Computed values

| Compound | Symmetry | Functional | Melting temperature [K] | measured |
|---|---|---|---|---|
| thallium bismuth diselenide | R-3m | DFT-r2SCAN | 1007 | melting point 993 K |